DFT results

## Li2S (#194)
PET-OMat-S (machine-learned potential) results
average volume per atom: 15.7 Å3/atom
experiment: Li2S (Fm-3m): volume 15.62 Å³/atom (diffraction)

## Cu5PtSc6 (#65)
r2SCAN results
unit cell dimension a: 4.578 Å
b: 13.78 Å
lattice parameter c: 6.494 Å
density: 6.344 g cm⁻³
mean nearest-neighbour (NN) spacing: 2.790 Å
minimum atomic pair distance r_min: 2.772 Å

## AuCu4Pd2Sn (#38)
r2SCAN results
calculated band-gap energy: 0.00 eV

## Ca3P3STe2Y3 (#8)
MGGAC results
hole conductivity effective mass (directional harmonic mean): 0.493 m_e

## LaNi2ScSn2 (#164), (10-10)-oriented surface, d_slab = 11.5 Å
PBEsol results
vacuum work function: 4.61 eV

## Al2NiPtTi2 (#187), (11-20)-oriented surface, d_slab = 8.7 Å
PBEsol results
density of electronic states g(E) within roughly 0.2 eV on either side of the Fermi level: 0.976 states/eV per atom

## In4S2Se3 (#12), point defect Zn_In (next to 3 S and 3 Se), 1 of 12 replaced
HSEsol results
density of electronic states g(E) within roughly 0.4 eV on either side of the Fermi level: 0.179 states/eV per atom

## Al4Zr5 (#193), point defect Zn_Al (13-fold site), 1 of 16 replaced
PBEsol results
density of electronic states g(E) within roughly 0.4 eV on either side of the Fermi level: 0.853 states/eV per atom

## Ni2Si2Zr (#139), point defect Mn_Ni, 1 of 10 replaced
mBEEF results
remark: doubtful: it includes the strain energy of another functional's geometry
energy of substitution: 1.09 eV

## BiSb5Sc8 (#82)
TM results
density of electronic states g(E) within roughly 0.4 eV on either side of the Fermi level: 0.958 states/eV per atom

## Ag6Au5Ga, (001)-oriented slab, t_film ≈ 12 Å, surface ∥ parent {110}_tet, Cd replacing the outermost Ag
BEEF-vdW results
remark: doubtful
vacuum work function: 4.47 eV

## BiMnNa (#129), point defect Mn_i (q = 0), supercell of 24 atoms
r2SCAN results
remark: doubtful: the moment doesn't fit the electron count, so bands are partly filled on this k-mesh
total spin moment per cell: 4.213 μB
largest on-site spin moment: 4.055 μB

## Ga2AlP3 (C222)
DD-r²SCANH results
calculated band-gap energy: 2.38 eV

## L21 AlCo2Fe, point defect Sn_Al, 1 of 8 replaced
TASK results
remark: doubtful
density of electronic states g(E) within roughly 0.4 eV on either side of the Fermi level: 0.413 states/eV per atom
spin polarisation in the vicinity of the Fermi level: -16.00 %

## Ru2Si, (010)-oriented slab, ≈8 Å thick, Ru → Co substitution at the outermost Ru sites
PBEsol results
vacuum work function: 4.78 eV

## BiCd2O6Y (#146), point defect O_i (q = 0), supercell of 30 atoms
HSE06 results
calculated highest occupied to lowest unoccupied eigenvalue gap: 2.070 eV

## Cd2MgO4Zn (#12), point defect Cu_Cd, 1 of 8 replaced
r²SCANh results
calculated largest gap near E_F: 1.812 eV
calculated highest occupied to lowest unoccupied eigenvalue gap: 1.812 eV
total spin moment per cell: 1 μB
largest on-site spin moment: 0.713 μB

## CdSnO3 (P21/m), (010) surface, 8.1 Å film
r2SCAN results
surface formation energy: 1.24 J/m^2

## Cs4Au2AsP (Amm2)
r2SCAN results
polycrystalline transverse sound velocity: 1.014 km/s
Debye temperature (elastic): 102.6 K

## Al8P5Sb3 (#5)
HSE06 results
average volume per atom: 24.6 Å3/atom

## Al4MoRh6W (#139)
LDA results
E_form: -0.77 eV atom⁻¹

## SbSe8V4 (#216), (001)-oriented surface, d_slab = 10.2 Å
PET-OMat-S (machine-learned potential) results
surface formation energy: 0.11 J/m^2

## chalcopyrite AgGaTe2, point defect Be_Ga, 1 of 8 replaced
r2SCAN results
unit cell dimension a: 6.311 Å
lattice parameter c: 12.07 Å
doped-site bond distance d_avg, averaged over the 4 nearest neighbours: 2.466 Å
ΔV_atom/V_atom: -1.952 %

## Au3CuLa2 (#25), point defect Pt_Au (next to 3 Au), 1 of 12 replaced
r2SCAN results
unit cell dimension a: 3.812 Å
b: 4.562 Å
lattice parameter c: 8.079 Å
doped-site bond distance d_avg, averaged over the 3 nearest neighbours: 2.772 Å
ΔV_atom/V_atom: -0.456 %

## Fe2SiTi (#225), (110)-oriented surface, d_slab = 6.0 Å
PBEsol results
remark: doubtful
vacuum work function: 4.58 eV

## CuIn2Pd9 (#123), point defect V_In (q = 0), supercell of 24 atoms
r2SCAN results
avg. 1NN radial relaxation around the defect (+ outward, − inward): -0.040 Å
largest displacement of a host atom: 0.073 Å

## CuMg4Ni (#124), (101)-oriented surface, d_slab = 4.0 Å
TM results
remark: doubtful: it includes the strain energy of another functional's geometry
surface formation energy: 1.25 J/m^2

## Y3Zn2Al3 (Cmcm), neutral Y interstitial, 48-atom cell, from the pure elements
OFR2 results
remark: doubtful: it includes the strain energy of another functional's geometry
formation energy: 1.74 eV

## MoRh2Zn (P4/mmm), (110) surface, 7.9 Å film
LDA results
density of electronic states g(E) within roughly 0.2 eV on either side of the Fermi level: 0.779 states/eV per atom

## Nb, point defect La_Nb, 1 of 32 replaced
r²SCAN+SOC results
density of electronic states g(E) within roughly 0.4 eV on either side of the Fermi level: 1.343 states/eV per atom

## CrRh2Te4 (#12), (001)-oriented surface, d_slab = 11.8 Å
HISS results
density of electronic states g(E) within roughly 0.2 eV on either side of the Fermi level: 0.258 states/eV per atom
spin polarisation in the vicinity of the Fermi level: 31.99 %
largest on-site spin moment: 3.566 μB

## Hf2SSe4Ta2Te3 (#8)
HSE06+D3(BJ) results
remark: doubtful: it includes the strain energy of another functional's geometry
E_form: -1.00 eV atom⁻¹